Calculated properties

compound & symmetry & case & functional & mean atomic volume [A^3/atom] & lab value \\
\hline
Pb3Sn2ZnS6 & No. 12 & - & DFT (PBEsol) & 23.5 & - \\
TiMnTe4 & P-3m1 & - & BEEF-vdW & 28.2 & - \\
Cd5ZnS3Se3 & No. 156 & - & MACE-MPA-0 (machine-learned potential) & 27.1 & - \\
FePd4Ni4 & No. 12 & - & DFT (PBEsol) & 12.5 & - \\
C18H12Br4 & No. 2 & - & r2SCAN+D4 & 12.8 & - \\
B2S2O9 & C2 & +1% biaxial strain in the (001) plane & r2SCAN+D3(BJ) & 10.6 & - \\
ZrCuGe & No. 139 & - & DFT (PBEsol) & 16.0 & - \\
GaI2 & No. 8 & - & rev-vdW-DF2 & 40.2 & GaI2 (R3c): volume 39.97 Å³/atom (diffraction) \\